Calculated properties

Task: estimate the HSE06 hybrid DFT result for orthorhombic zinc gallate (Imma).
Answer: average volume per atom 10.3 A^3/atom

Task: estimate the r²SCAN+U result for rhombohedral iron palladium fluoride FePdF6 (R-3).
Answer: average volume per atom 12.6 A^3/atom

Q: What does r²SCAN+rVV10 give for La3Ni4P4 (Immm)?
A: The average volume per atom is 17.1 A^3/atom.

Q: What does r2SCAN meta-GGA give for hexagonal BaAu2 intermetallic (P6/mmm)?
A: The average volume per atom is 28.4 A^3/atom.
Measurements on BaAu2 (P6/mmm) find a volume of 27.44 Å³/atom (diffraction).